Simulation summary

With MACE-MPA-0+D3(BJ) (machine-learned potential), we obtain for InAl₅P₆ [P31m, trigonal] a Hill-averaged shear modulus GH of 39.93 GPa, a Young's modulus (Voigt–Reuss–Hill average) of 104.8 GPa, an elastic modulus C11 of 148.6 GPa, an elastic modulus C12 of 73.88 GPa, an elastic modulus C13 of 52.88 GPa and an elastic modulus C33 of 178.5 GPa.
Calculations on Co₂PtNi [Cmmm, orthorhombic] with MACE-MPA-0 (machine-learned potential) yield a Hill-averaged shear modulus GH of 115.4 GPa, a Young's modulus (Voigt–Reuss–Hill average) of 295.0 GPa, a Poisson's ratio νH in the Hill approximation of 0.278, an aggregate compressional wave velocity VP of 5.489 km s⁻¹, a transverse elastic wave velocity in the polycrystal of 3.044 km s⁻¹ and an elastic Debye temperature θD of 436.3 K.
Calculations on Ti₂Si₃C₅ [P3m1, trigonal] with MACE-MPA-0 (machine-learned potential) yield a Hill-averaged shear modulus GH of 77.52 GPa, a Young's modulus (Voigt–Reuss–Hill average) of 201.5 GPa, an elastic modulus C11 of 317.4 GPa, an elastic modulus C12 of 140.0 GPa, an elastic modulus C13 of 92.88 GPa and an elastic modulus C33 of 248.2 GPa.
Calculations on AuGaSe₂ [R3m, rhombohedral] with MACE-MPA-0 (machine-learned potential) yield a Hill-averaged shear modulus GH of 8.09 GPa, a Young's modulus (Voigt–Reuss–Hill average) of 22.44 GPa, an elastic modulus C11 of 74.63 GPa, an elastic modulus C12 of 61.66 GPa, an elastic modulus C13 of 10.82 GPa and an elastic modulus C33 of 33.02 GPa.
Calculations on rutile germanium oxide with rigid-ion Morse (force field) yield a Hill-averaged shear modulus GH of 164.2 GPa, a Young's modulus (Voigt–Reuss–Hill average) of 412.4 GPa, an elastic modulus C11 of 435.1 GPa, an elastic modulus C12 of 184.0 GPa, an elastic modulus C13 of 184.4 GPa and an elastic modulus C33 of 576.8 GPa. When it is measured, the shear modulus is 150.9 GPa (rutile, 293 K, Hill average of single-crystal elastic constants, ultrasonic pulse), the Young's modulus is 378 GPa (tetragonal, isotropic average), the C11 is 337.2 GPa (single crystal, ultrasonics), the C12 is 188.2 GPa (single crystal, ultrasonics), the C13 is 187.4 GPa (rutile structure, 298 K) and the C33 is 599.4 GPa (rutile structure, 298 K).
Calculations on Ta2MoSe8 [Cmmm] with PET-OMAD-S (machine-learned potential) yield a Hill-averaged shear modulus GH of 26.57 GPa and a Young's modulus (Voigt–Reuss–Hill average) of 71.20 GPa.
Calculations on InAlSe₃ [Cm, monoclinic] with SevenNet-l3i5+D3(BJ) (machine-learned potential) yield a Hill-averaged shear modulus GH of 19.81 GPa, a Young's modulus (Voigt–Reuss–Hill average) of 52.65 GPa, a Poisson's ratio νH in the Hill approximation of 0.329, an aggregate compressional wave velocity VP of 3.856 km s⁻¹, a transverse elastic wave velocity in the polycrystal of 1.946 km s⁻¹ and an elastic Debye temperature θD of 225.1 K.
With DFT-PBEsol, we obtain for GaAlAs2 [P3m1] a Hill-averaged shear modulus GH of 40.11 GPa, a Young's modulus (Voigt–Reuss–Hill average) of 101.3 GPa, an elastic modulus C11 of 130.3 GPa, an elastic modulus C12 of 47.74 GPa and an elastic modulus C13 of 33.02 GPa.
Calculations on ScTaFe₃Pt₃ [P-4m2, tetragonal] with PET-OMat-S (machine-learned potential) yield a Hill-averaged shear modulus GH of 64.67 GPa, a Young's modulus (Voigt–Reuss–Hill average) of 164.1 GPa, an elastic modulus C11 of 176.9 GPa, an elastic modulus C12 of 116.8 GPa, an elastic modulus C13 of 80.66 GPa and an elastic modulus C33 of 163.3 GPa.
With DFT-PBEsol, we obtain for titania [P3₂21, trigonal] a Hill-averaged shear modulus GH of 13.03 GPa, a Young's modulus (Voigt–Reuss–Hill average) of 34.86 GPa, a total energy with respect to the C2/c structure of -0.81 meV per atom, a Poisson's ratio νH in the Hill approximation of 0.337 and an aggregate compressional wave velocity VP of 4.855 km s⁻¹. In experiments on TiO2 (P42/mnm), the shear modulus is 111.6 GPa (Hill average of measured elastic constants). In experiments on TiO2 (phase not stated), the Young's modulus is 280 GPa (typical, dense ceramic) and the Poisson's ratio is 0.27. In experiments on TiO2 (rutile, P42/mnm), the longitudinal speed of sound is 9.26 km/s (polycrystal, Hill average from single-crystal data).
With PET-OMat-S (machine-learned potential), we obtain for In2Te5 [I4/m] a Hill-averaged shear modulus GH of 14.30 GPa, a Young's modulus (Voigt–Reuss–Hill average) of 32.61 GPa, an elastic modulus C11 of 30.19 GPa, an elastic modulus C12 of -3.93 GPa, an elastic modulus C13 of 11.69 GPa and an elastic modulus C33 of 54.72 GPa.
With MACE-MPA-0 (machine-learned potential), we obtain for CaZn2PAs [P3m1] a Hill-averaged shear modulus GH of 31.55 GPa, a Young's modulus (Voigt–Reuss–Hill average) of 80.49 GPa, an elastic modulus C11 of 117.0 GPa, an elastic modulus C12 of 39.23 GPa, an elastic modulus C13 of 33.25 GPa and an elastic modulus C33 of 96.35 GPa.
With DFT-PBE, we obtain for Mg₄SnSiO₈ [F-43m, cubic] a Hill-averaged shear modulus GH of 77.96 GPa, a Young's modulus (Voigt–Reuss–Hill average) of 199.3 GPa, an elastic modulus C11 of 227.5 GPa, an elastic modulus C12 of 110.9 GPa and an elastic modulus C44 of 94.68 GPa.
Calculations on PbV₃O₈ [Cmmm, orthorhombic] with MACE-MPA-0 (machine-learned potential) yield a Hill-averaged shear modulus GH of 81.79 GPa and a Young's modulus (Voigt–Reuss–Hill average) of 214.6 GPa.
With MACE-MPA-0 (machine-learned potential), we obtain for AlGaSe₃ [R32, rhombohedral] a Hill-averaged shear modulus GH of 23.01 GPa, a Young's modulus (Voigt–Reuss–Hill average) of 61.91 GPa, an elastic modulus C11 of 106.2 GPa, an elastic modulus C12 of 59.47 GPa, an elastic modulus C13 of 38.50 GPa and an elastic modulus C33 of 115.0 GPa.
With SevenNet-0 (machine-learned potential), we obtain for HfCrW [Imma] a Hill-averaged shear modulus GH of 45.27 GPa and a Young's modulus (Voigt–Reuss–Hill average) of 126.4 GPa.